{"formula": "calcite-type magnesium carbonate", "xc": "r2SCAN", "mean atomic volume [Å3/atom]": 9.2, "measured": "volume 9.29 Å³/atom (diffraction)"}
{"formula": "LiGe3SbTe5", "sg": "R3m", "xc": "HSE06", "mean atomic volume [Å3/atom]": 27.6}
{"formula": "triclinic SrGeO3 (strontium metagermanate)", "sg": "P-1", "xc": "r2SCAN", "mean atomic volume [Å3/atom]": 15.1, "measured": "SrGeO3 (C2/c): volume 15.91 Å³/atom (293 K, diffraction)"}
{"formula": "Mn2Si", "sg": "Pnma", "xc": "r2SCAN", "ΔEf [eV per atom]": -0.27}
{"formula": "RbNdTe4", "sg": "P4/nbm", "xc": "G0W0@r²SCAN", "remark": "4f levels left out", "theoretical Eg^G₀W₀ [eV]": 1.14}
{"formula": "orthorhombic CdIn2GeN4 (010)", "sg": "Pmn21", "xc": "r2SCAN", "specific surface energy [J/m^2]": 1.44}
{"formula": "KVO3", "sg": "Pbcm", "xc": "DD-r²SCANH", "theoretical energy gap [eV]": 6.19, "measured": "band gap 3.1 eV (powder, 295 K, diffuse reflectance)"}
{"formula": "cubic Cu23Sn6", "sg": "Fm-3m", "xc": "r2SCAN", "crystal density [g cm⁻³]": 8.82, "formation energy with respect to competing phases [meV atom⁻¹]": 63, "cohesion energy [eV per atom]": 3.70, "density of states at the Fermi level [per eV per atom]": 0.33}
{"formula": "tetragonal MgPt5Ge", "sg": "P4/mmm", "xc": "r2SCAN", "net spin moment [μB per atom]": 0.00}
{"formula": "Ti2TlC MAX phase", "xc": "r2SCAN", "crystal density [g cm⁻³]": 8.49, "formation energy with respect to competing phases [meV atom⁻¹]": -42, "cohesion energy [eV per atom]": 5.45, "density of states at the Fermi level [per eV per atom]": 0.28, "measured": "density 8.63 g/cm³ (theoretical density from lattice parameters)"}
{"formula": "monoclinic Ba2CdBr6", "sg": "P21/c", "xc": "HSE06", "theoretical direct band gap [eV]": 4.65}
{"formula": "monoclinic SrWO4 (strontium tungsten oxide)", "sg": "P21/c", "xc": "a fit to the RPA's screening (on r²SCAN's bands)", "inverse screening radius [Å⁻¹]": 1.37}
{"formula": "Y2Sc3Rh2", "sg": "C2/c", "xc": "r2SCAN", "net spin moment [μB per atom]": 0.00}
{"formula": "tetragonal GdPt2In5Sn2", "sg": "I4/mmm", "xc": "r2SCAN", "mean atomic volume [Å3/atom]": 23.1}
{"formula": "L21 Ni2TiIn", "case": "V_Ni× center", "xc": "r2SCAN", "change in net magnetic moment per vacancy [μ_B]": 0.00}
{"formula": "1T-titanium disulphide", "xc": "optB86b-vdW", "net spin moment [μB per atom]": 0.00}